First-principles data

When rock-salt InAs ([110] axis strained uniaxially by -4.5%) is calculated with DFT-r2SCAN (remark: without LO-TO splitting), the highest Γ-point phonon frequency is 130 cm^-1. In experiments on unstrained InAs (F-43m), the highest zone-centre phonon is 221.8 cm⁻¹ (polycrystal, 295 K, micro-Raman). We ran DFT-HSE06 on NbCoNiAl (F-43m) (at 1.5 GPa) and found that its theoretical electronic band gap is 0.00 eV.